Compound, Space group, System, Theory, Remark, Result, measured
MoV₂, "I4/mmm, tetragonal", -, hybrid DFT (HSE06), -, theoretical VBM–CBM gap 0.00 eV, -
Ga2BP3, Imm2, -, hybrid DFT (HSE06), -, heat of formation -0.36 eV atom⁻¹, -
Al3GaSe8, P1, -, r2SCAN+D3(BJ), -, mean Al–neighbor distance (4 nearest neighbors) 2.416 angstrom, -
F₆NO₂Pt, "Cmmm, orthorhombic", under an applied pressure of 1 GPa, HSE06+D3(BJ), -, largest local magnetic moment (spin contribution) 0.496 μB, -
CoMn₂Sn, "F-43m, cubic", ε_biax = +1% in the (111) plane, optB88-vdW, "doubtful: the run may have ended in a false, metastable or unconverged electronic or spin state", magnetic moment per atom 1.90 Bohr magnetons per atom, "unstrained CoMn2Sn (F-43m): saturation moment per atom 0.745 μB (polycrystal, 5 K, SQUID)"
Al₂BN₂P, "Imm2, orthorhombic", -, DFT (PBEsol), without LO-TO splitting, highest optical phonon frequency at Γ 798 cm⁻¹, -
CaLa₂Mg, "P4/mmm, tetragonal", keeping the CaLa₂Zn lattice, DFT (LDA), -, density of states N(E) averaged over approximately EF ± 0.2 eV 0.937 states/eV per atom; mean carrier speed at the Fermi energy 2.872 10⁵ m/s, -
MgSSb, "Pmn2₁, orthorhombic", -, DFT (PBEsol), -, "longitudinal acoustic velocity (polycrystalline average) 4.308 km s⁻¹; speed of sound (shear waves, polycrystal) 2.180 km s⁻¹; elastic Debye temperature θD 257.5 K", -
HfIr₃, "Pm-3m, cubic", -, hybrid DFT (HSE06), -, heat of formation -0.93 eV atom⁻¹, -
MoN₂Zn, "P6₃mc, hexagonal", ε_biax = +1% in the (10-10) plane, PET-MAD-S 1.6 (machine-learned potential), -, strain energy 3.569 meV per atom; average in-plane stress (tensile positive) 5.555 GPa, -
Ta2MoPd, P4/mmm, -, DFT (PBEsol), -, "direction-averaged ρλ 8.497 10⁻¹⁶ Ω m²; (ρλ)_ab 9.140 10⁻¹⁶ Ω m²; product of resistivity and electron mean free path along the c direction 7.449 10⁻¹⁶ Ω m²; Poisson's ratio (Voigt–Reuss–Hill average) 0.352; longitudinal acoustic velocity (polycrystalline average) 4.803 km s⁻¹; speed of sound (shear waves, polycrystal) 2.293 km s⁻¹", -
Cu3Rh, Immm, -, SG4, -, density of states N(E) averaged over approximately EF ± 0.4 eV 0.872 states/eV per atom, -